Calculated properties

orthorhombic Sr3BaS4 [Cmmm] was studied in PBEsol, where its mean atomic volume equals 27.9 Å3/atom.

In7PSb6 [I-4m2] was studied in PET-OMAD-S (machine-learned potential), where its mean atomic volume equals 33.1 Å3/atom.

rhombohedral BaMg2As2O8 [R-3] was studied in r²SCAN, where its mean atomic volume equals 13.0 Å3/atom.

Ca2AuZn3 [R-3m] was studied in rVV10, where its mean atomic volume equals 20.6 Å3/atom.

Within PBEsol+D3, tetragonal LiRbS [P42/mmc] is found to have a mean atomic volume of 28.6 Å3/atom. Experiment gives LiRbS (P4/nmm) a volume of 23.67 Å³/atom (diffraction).

Within r²SCAN+SOC, L12 TaRh3 [Pm-3m] is found to have a mean atomic volume of 14.4 Å3/atom. Measurements on it find a volume of 14.38 Å³/atom (diffraction).

Within PET-MAD-S 1.6 (machine-learned potential), triclinic Zn4SiGe3N8 [P1] is found to have a mean atomic volume of 11.1 Å3/atom.

Within PBEsol, A15 Mo3Ga [Pm-3n] is found to have a mean atomic volume of 14.8 Å3/atom. Experimentally, Mo3Ga (Pm-3n) has a volume of 15.05 Å³/atom (2 K, diffraction).

Cu2HgSnS4 [I-42m] (+2% uniaxial strain along [110]) was studied in vdW-DF, where its mean atomic volume equals 24.1 Å3/atom.

Within r²SCAN, trigonal Mg3SnS2Te2 [P3m1] (at 6 GPa) is found to have a mean atomic volume of 26.4 Å3/atom.

Within HISS, tetragonal HfZr2Au [P4/mmm] is found to have a mean atomic volume of 21.5 Å3/atom.

Within HSE06, tetragonal PbHg2ZnS4 [I-42m] is found to have a mean atomic volume of 26.2 Å3/atom.

W2MoS6 [Cm] (-1.2% biaxial strain in the (001) plane) was studied in PET-OMat-S+D3(BJ) (machine-learned potential), where its mean atomic volume equals 17.2 Å3/atom.

Ba3As2 [P-3m1] was studied in PBEsol, where its mean atomic volume equals 36.3 Å3/atom.

Within PBEsol, tetragonal NbWRu6Si4 [I4/mmm] (at 2 GPa) is found to have a mean atomic volume of 13.1 Å3/atom.

tetragonal Sc4SiSe3 [I4/mmm] (uniaxial strain ε = -2% along [100]) was studied in r²SCAN, where its mean atomic volume equals 20.1 Å3/atom.

tetragonal Au2ZnGeS4 [I-4] was studied in PBEsol, where its mean atomic volume equals 20.7 Å3/atom.

orthorhombic WMoIrRu [Pmmm] was studied in LDA, where its mean atomic volume equals 14.4 Å3/atom.

Within SevenNet-0 (machine-learned potential), hexagonal CdTa3B8 [P6/mmm] is found to have a mean atomic volume of 9.5 Å3/atom.

Within r²SCAN, tetragonal Lu2AsO2 [I4/mmm] is found to have a mean atomic volume of 17.1 Å3/atom.

orthorhombic AlSc2In [Pmmm] was studied in MS-B86bl, where its mean atomic volume equals 21.2 Å3/atom.

Within vdW-DF-cx, orthorhombic TaMo3Au2 [Amm2] is found to have a mean atomic volume of 16.3 Å3/atom.

monoclinic KRbIn2As2O [Cm] was studied in r²SCAN, where its mean atomic volume equals 26.9 Å3/atom.

Within PBEsol, CrVO4-type InPO4 is found to have a mean atomic volume of 12.2 Å3/atom. Experimentally, InPO4 (Cmcm) has a volume of 11.75 Å³/atom (diffraction).

Within Stillinger-Weber (force field), monoclinic CdHgZn2TeSe3 [Cm] is found to have a mean atomic volume of 26.7 Å3/atom.

Within r²SCAN+SOC, trigonal GeSiC [P3m1] (at 12 GPa) is found to have a mean atomic volume of 13.0 Å3/atom.

Rh5Zn [Cmmm] was studied in PBEsol, where its mean atomic volume equals 13.5 Å3/atom.

BaMgIn3 [I-4m2] (-1% biaxial strain in the (001) plane) was studied in SevenNet-0 (machine-learned potential), where its mean atomic volume equals 30.4 Å3/atom.

Within PET-OMAD-S (machine-learned potential), tetragonal YZrGe [P4/nmm] is found to have a mean atomic volume of 22.3 Å3/atom.

hexagonal Mo3WN8 [P-6m2] was studied in HSE06, where its mean atomic volume equals 9.3 Å3/atom.

AuAgIn3Sn [Pmm2] was studied in GAM, where its mean atomic volume equals 27.5 Å3/atom.

Within r²SCAN+rVV10, orthorhombic ZrTa2Pd3Zn6 [Imm2] is found to have a mean atomic volume of 15.2 Å3/atom.